LiRuGa2, thin (110)-oriented layer, about 11 Å thick by SCAN -> calculated E_g 0.0 eV
MgZn3S2Se2 (#156), (11-20) facet, 7.8 Å film by HSE06@PBE -> calculated E_g 3.5 eV
ZrWC (#156) by DFT-r2SCAN -> calculated E_g 0.0 eV
AlN, (10-10) facet, 10.8 Å film by HSE06@PBE -> calculated E_g 3.9 eV; vs observed: bulk AlN (adamantine, P63mc): band gap 6.2 eV (300 K)
HgMg3S3Se (#156), (11-20) facet, 10.3 Å film by HSE03 -> calculated E_g 2.6 eV
ordered Ba0.5Sr0.5F2 (#166), (11-20) facet, 6.4 Å film by HSE06@PBE -> calculated E_g 7.2 eV
Al6AsP2Sb3 (#8), (010) facet, 18.6 Å film by PBE0@PBE -> calculated E_g 1.6 eV
Sn4Se7S (P1) by DFT-r2SCAN -> calculated E_g 1.7 eV
ordered Si0.5Ge0.5 (#44), (010) facet, 3.9 Å film, hydrogen-capped by HSE06@PBE -> calculated E_g 2.8 eV; vs observed: Si0.5Ge0.5 (alloy, amorphous): optical gap 1.43 eV (film, hydrogenated a-Si,Ge:H, about 50 at.% Ge, magnetron sputtered, Tauc plot)
ScGaO3 (#161) by DFT-HSE06 -> calculated E_g 5.3 eV
BiSbSeTe2 (#10), two-dimensional crystal, 1 layer by r2SCAN+D3(BJ) -> calculated E_g 0.9 eV
L10-ordered MnGa, (110) facet, 9.4 Å film by PW91 -> calculated E_g 0.0 eV
In2GaAl3P5N (#157) by HSE06@PBE -> calculated E_g 1.3 eV
cubic CdS (#216), (110) facet, 6.3 Å film by GLLB-SC -> calculated E_g 3.3 eV; vs observed: bulk CdS (β, zincblende, F-43m): band gap 2.5 eV
BiAsN2F2 (#15) by HSE06@PBE -> calculated E_g 3.1 eV
In2Al2S5O (C2), (100) surface, 18.1 Å film by DFT-PBE -> calculated E_g 0.9 eV
W2Se3Te (Pmc21) by HSE06@PBE -> calculated E_g 1.2 eV
B3PN2, two-dimensional crystal by HSE06@PBE -> calculated E_g 3.0 eV
NaBiO3 (#167) by AM05 -> calculated E_g 0.3 eV; vs observed: NaBiO3 (R-3): band gap 2.53 eV
ordered Mg0.5Hg0.5Se (#160), (11-20) facet, 8.6 Å film by HSE06@PBE -> calculated E_g 2.2 eV
RbLaS2 (R-3m), (11-20) surface, 8.5 Å film by DFT-HSE06 -> calculated E_g 3.5 eV; vs observed: RbLaS2 (R-3m): band gap 3.84 eV (doped, band edge in photoluminescence excitation)
MoSeTe (#186), two-dimensional crystal, 2 layers by optB86b-vdW -> calculated E_g 0.7 eV
B2NP (#156), (11-20) facet, 4.3 Å film by DFT-PBE (remark: doubtful: the gap is so narrow that the bands may be crossed or inverted) -> calculated E_g 0.1 eV
HfSSe (#156), two-dimensional crystal, 1 layer by DFT-HSE06 -> calculated E_g 1.5 eV
W2MoSi6 (#12), (100) facet, 17.6 Å film by rev-vdW-DF2 -> calculated E_g 0.0 eV
CdSnO3 (Pnma) by HSE06@PBE -> calculated E_g 2.1 eV; vs observed: band gap 3.0 eV (powder)
LiSbSe2 (#129), two-dimensional crystal, 2 layers by r2SCAN+D3(BJ) -> calculated E_g 0.0 eV
CdZn3Se2Te2 (Cmm2) by HSE06@PBE -> calculated E_g 1.4 eV
CaLiAs (#189), (10-10) facet, 18.6 Å film by DFT-r2SCAN -> calculated E_g 1.2 eV
wurtzite AlP (#186), (10-10) facet, 13.5 Å film by DFT (LDA) -> calculated E_g 1.7 eV; vs observed: bulk AlP (zincblende, F-43m): band gap 2.41 eV (298 K, indirect)
ordered Al0.5Ga0.5H3 (#74) by HSE06@PBE -> calculated E_g 2.0 eV
FeTeS (#31), (100) facet, 3.6 Å film by LAK (remark: doubtful) -> calculated E_g 0.3 eV